Ca3PbSn2O9 in P-3m1, #164
functional: hybrid DFT (HSE06)
theoretical E_g^dir: 2.425 eV

CdZn2S2Se in R3m, #160
functional: vdW-DF-cx
theoretical E_g^dir: 0.784 eV

Ag2ScGaS4 in I-42m, #121
functional: CAM-B3LYP
theoretical E_g^dir: 5.286 eV

Li2MgSiTe4 in I-4, #82
functional: DFT-PBEsol
theoretical E_g^dir: 1.803 eV

KNbO3 (potassium niobate) in Amm2, #38
functional: RS-DDH
theoretical E_g^dir: 4.833 eV

AlO in Imm2
functional: r2SCAN-L
theoretical E_g^dir: 2.733 eV

β-indium monoselenide
functional: HSE06+D3
theoretical E_g^dir: 1.282 eV
measured: band gap 1.34 eV (12 K, photoluminescence)

RbKCdO2 in I4mm, #107, -1.5% biaxial strain in the (001) plane
functional: r2SCANh
theoretical E_g^dir: 2.760 eV
median optical transition energy: 7.104 eV